{"compound": "CSi3", "space_group": "R3m", "method": "DFT (PBE)", "near-Fermi-level density of states (DOS, window half-width ≈ 0.2 eV) [states/eV per atom]": 0.216, "average Fermi velocity [10⁵ m/s]": 7.532}
{"compound": "Nb3ZrN4", "space_group": "R-3m", "system": "at 2 GPa", "method": "DFT (PBEsol)", "remark": "doubtful", "near-Fermi-level density of states (DOS, window half-width ≈ 0.2 eV) [states/eV per atom]": 0.454}
{"compound": "InTi", "space_group": "P4/mmm", "method": "DFT (PBE)", "near-Fermi-level density of states (DOS, window half-width ≈ 0.2 eV) [states/eV per atom]": 0.859, "average Fermi velocity [10⁵ m/s]": 3.505, "energy relative to the CuPt-type phase [meV per atom]": -150.8}
{"compound": "dhcp Al", "method": "DFT (PBEsol)", "remark": "without LO-TO splitting", "highest Γ-point phonon frequency [cm^-1]": 322}
{"compound": "ordered Ge0.25Si0.75O2", "space_group": "C2", "system": "at 12 GPa", "method": "DFT (PBEsol)", "lowest ω_opt(Γ) (< 0 if imaginary) [cm^-1]": 86.05}
{"compound": "Hf2Sn2S7Se", "space_group": "P3m1", "system": "on the lattice of Sn2Pt2S7Se", "method": "PBE+D3(BJ)", "calculated energy gap [eV]": 0.24}
{"compound": "CrSSe", "system": "sheet, on the lattice of VSSe", "method": "DFT (PBE)", "mean nearest-neighbour (NN) spacing [angstrom]": 2.368, "thickness between the outermost atoms [angstrom]": 2.985, "average nearest-neighbor distance at the 6-coordinate Cr site [angstrom]": 2.406}
{"compound": "Mn2PCl", "space_group": "R-3m", "system": "at 6 GPa", "method": "DFT (PBE)", "highest spin moment of any atom [μ_B]": 3.469}
{"compound": "CuMg2O2Cl2", "space_group": "I4/mmm", "method": "TPSS", "near-Fermi-level density of states (DOS, window half-width ≈ 0.2 eV) [states/eV per atom]": 0.125}
{"compound": "In4Ga2Se5S", "system": "sheet", "method": "PBE+D3", "calculated energy gap [eV]": 1.80}
{"compound": "HgZnTe2", "space_group": "R-3m", "method": "vdW-DF-cx", "heat of formation [eV/atom]": -0.14}
{"compound": "MoTa", "space_group": "Cmmm", "method": "DFT (PBE)", "unit-cell edge length a [angstrom]": 3.239, "unit-cell parameter b [angstrom]": 4.661, "length of lattice vector c [angstrom]": 4.482, "density ρ [g/cm^3]": 13.59, "mean nearest-neighbour (NN) spacing [angstrom]": 2.765, "shortest bond length from Mo to its first coordination sphere [angstrom]": 2.765}
{"compound": "ordered Mo0.5W0.5Co2", "space_group": "P-6m2", "method": "EAM (force field)", "c44 [GPa]": 52.23, "ν (Hill average)": 0.345, "polycrystalline longitudinal sound velocity [km/s]": 5.066, "polycrystalline shear wave velocity [km/s]": 2.463, "elastic Debye temperature θD [K]": 351.4}
{"compound": "Si-II", "experiment": "Si (Fd-3m): shear modulus = 64.5 GPa, Young's modulus = 179 GPa (single crystal, 298 K, whisker), Poisson's ratio = 0.223 (isotropic average of measured elastic constants)", "method": "DFT (PBEsol)", "near-Fermi-level density of states (DOS, window half-width ≈ 0.2 eV) [states/eV per atom]": 0.353, "average Fermi velocity [10⁵ m/s]": 12.71, "GH [GPa]": 50.82, "Hill Young's modulus EH [GPa]": 133.0, "energy relative to the Cmcm phase [meV per atom]": 94.55, "ν (Hill average)": 0.308}
{"compound": "Ti", "space_group": "Fm-3m", "experiment": "Ti (P63/mmc): volume = 17.64 Å³/atom (diffraction)", "method": "DFT (PBEsol)", "average volume per atom [Å³ per atom]": 16.6}
{"compound": "PbAl2", "space_group": "I4/mmm", "method": "PBE+D3(BJ)", "average volume per atom [Å³ per atom]": 21.5}
{"compound": "La2CH2", "space_group": "I-4m2", "method": "PET-OMAD-S (machine-learned potential)", "remark": "without LO-TO splitting", "highest Γ-point phonon frequency [cm^-1]": 1237}
{"compound": "Se", "space_group": "P3121", "system": "+1.5% biaxial strain in the (0001) plane", "experiment": "unstrained Se (gray hexagonal, P3121): a = 4.366, c = 4.954 Å; unstrained Se (metallic, P3121): density = 4.79 g/cm³ (298 K)", "method": "PBE+D3(BJ)", "unit-cell edge length a [angstrom]": 4.122, "length of lattice vector c [angstrom]": 5.093, "density ρ [g/cm^3]": 5.249, "mean nearest-neighbour (NN) spacing [angstrom]": 2.437, "shortest bond length from Se to its first coordination sphere [angstrom]": 2.437, "maximum first-shell Se–neighbour separation r_max [angstrom]": 2.437}
{"compound": "Zn2NBr", "system": "sheet, +2% biaxial strain in its plane", "method": "DFT (PBEsol)", "calculated energy gap [eV]": 0.62}
{"compound": "NbTi2N3", "space_group": "Cmmm", "method": "DFT-LDA", "remark": "doubtful: it includes the strain energy of another functional's geometry", "configurational energy (I4/mmm ordering taken as zero) [meV per atom]": -4.808}
{"compound": "Nb3TaAs2P2", "space_group": "Pmm2", "system": "+2.4% uniaxial strain along [001], other dimensions held", "method": "r2SCAN meta-GGA", "near-Fermi-level density of states (DOS, window half-width ≈ 0.2 eV) [states/eV per atom]": 0.159, "E_strain [meV per atom]": 7.104, "stress along the uniaxial loading direction (positive for tension) [GPa]": 5.872}
{"compound": "Zr3Si3N8", "space_group": "P-6", "method": "PET-OMat-S+D3(BJ) (machine-learned potential)", "heat of formation [eV/atom]": -1.21}
{"compound": "ordered Mg0.125Zn0.875O", "space_group": "Pm", "system": "+1.6% uniaxial strain along [010]", "method": "DFT (PBE)", "unit-cell edge length a [angstrom]": 5.638, "unit-cell parameter b [angstrom]": 3.338, "length of lattice vector c [angstrom]": 10.51, "density ρ [g/cm^3]": 5.120, "mean nearest-neighbour (NN) spacing [angstrom]": 1.999, "shortest bond length from Mg to its first coordination sphere [angstrom]": 1.986}
{"compound": "ZnZr2", "space_group": "I4/mmm", "method": "DFT (PBEsol)", "average volume per atom [Å³ per atom]": 19.7}
{"compound": "SbNbC2", "space_group": "R3m", "method": "PBE+D3(BJ)", "remark": "without LO-TO splitting", "highest Γ-point phonon frequency [cm^-1]": 695}
{"compound": "Ni4GdMg8", "space_group": "I4/mmm", "method": "PBE+U", "heat of formation [eV/atom]": -0.14}
{"compound": "Sb2Ga3N5", "space_group": "R3m", "method": "PET-OMat-S (machine-learned potential)", "average volume per atom [Å³ per atom]": 14.9}
{"compound": "V2MnSr3O9", "space_group": "P1", "method": "PBE+U", "heat of formation [eV/atom]": -2.75}
{"compound": "WNbTe4", "system": "atomically thin sheet, +3% biaxial strain in its plane", "method": "r2SCAN meta-GGA", "calculated energy gap [eV]": 0.00}
{"compound": "ordered WS0.5Se1.5", "space_group": "P3m1", "system": "-1.2% biaxial strain in the (0001) plane", "method": "rev-vdW-DF2", "unit-cell edge length a [angstrom]": 3.229, "length of lattice vector c [angstrom]": 12.99, "density ρ [g/cm^3]": 9.015, "mean nearest-neighbour (NN) spacing [angstrom]": 2.497, "shortest bond length from W to its first coordination sphere [angstrom]": 2.421, "maximum first-shell W–neighbour separation r_max [angstrom]": 2.540}
{"compound": "VZrHfN3", "space_group": "Imm2", "system": "-2% biaxial strain in the (001) plane", "method": "DFT (PBEsol)", "near-Fermi-level density of states (DOS, window half-width ≈ 0.2 eV) [states/eV per atom]": 0.494, "spin polarisation near the Fermi level [%]": 14.34, "highest spin moment of any atom [μ_B]": 0.744, "E_strain [meV per atom]": 13.85, "average in-plane normal stress (+ tensile, − compressive) [GPa]": -10.10}
{"compound": "Ca2SrF6", "space_group": "P-3m1", "system": "-2.4% biaxial strain in the (0001) plane", "method": "DFT (PBEsol)", "unit-cell edge length a [angstrom]": 3.827, "length of lattice vector c [angstrom]": 9.797, "density ρ [g/cm^3]": 3.766, "mean nearest-neighbour (NN) spacing [angstrom]": 2.360, "shortest bond length from F to its first coordination sphere [angstrom]": 2.344, "maximum first-shell F–neighbour separation r_max [angstrom]": 2.726}